DFT results

At the HSE06 level, Ag2ZnAsS4 (I-42m) shows a theoretical band gap of 0.00 eV.
According to PBEsol, PbGeSi$_4$ (No. 156) has a wavenumber of the lowest-lying optical phonon at the Brillouin zone centre (negative if imaginary) of 25.49 cm^-1.
According to HSE06, CdZnTe$_2$ (No. 25) has a ΔH$_f$ of -0.60 eV per atom.
At the r²SCAN+D3(BJ)-ATM level, BaCdBO$_3$F (No. 174) (in the unit cell of BaZnBO$_3$F) (remark: without LO-TO splitting) shows an ω$_{max}$(Γ) of 1314 cm^-1.
According to PBEsol, In$_5$GaSb$_5$As (No. 156) has a ΔH$_f$ of -0.08 eV per atom.
According to OFR2, 2H-barium nickelate (-3% uniaxial deformation along [0001], cell otherwise fixed) has a theoretical minimum direct band gap of 1.340 eV.
At the MACE-MPA-0 (machine-learned potential) level, CoIn$_4$ (No. 139) shows a cell volume per atom of 23.5 Å^3/atom.
At the HSE06 level, Li$_6$YLuAs$_4$ (No. 12) shows a theoretical minimum direct band gap of 0.653 eV.
According to r2SCAN, Cs$_4$TlI$_4$Cl (No. 79) (-1.6% axial strain in the [100] direction) (remark: without LO-TO splitting) has an ω$_{max}$(Γ) of 110 cm^-1.
At the HSE06 level, SrLa$_2$HfO$_6$ (No. 146) shows a cell volume per atom of 15.9 Å^3/atom.
According to PBEsol, CaPt$_3$B (No. 99) has a cell volume per atom of 15.4 Å^3/atom.
According to GFN1-xTB (tight binding), Pd7Al (Fm-3m) has a wavenumber of the lowest-lying optical phonon at the Brillouin zone centre (negative if imaginary) of 65.99 cm^-1.
At the PBEsol level, Zn2Hg2SSeTe2 (Fmm2) shows a cell volume per atom of 27.2 Å^3/atom.
According to r²SCAN+rVV10, CO (No. 198) (remark: without LO-TO splitting) has an ω$_{max}$(Γ) of 2184 cm^-1. When it is measured, the highest zone-centre phonon is 2139 cm⁻¹ (Raman scattering).
At the r2SCAN level, YGe$_3$ (No. 63) (+1% axial strain in the [010] direction) shows an a-axis lattice constant of 4.014 Å, a length of lattice vector b of 21.32 Å, a lattice constant c of 3.888 Å, a D$_{calc}$ of 6.126 g/cm^3, a mean nearest-neighbour distance of 2.610 Å and a shortest center-to-vertex distance in the Y coordination polyhedron of 2.969 Å.
According to PET-MAD-S 1.6 (machine-learned potential), SrIrCuZn (No. 160) (under uniaxial strain of -1.5% in the [1$\bar{1}$00] direction, other dimensions fixed) has a wavenumber of the lowest-lying optical phonon at the Brillouin zone centre (negative if imaginary) of 66.00 cm^-1.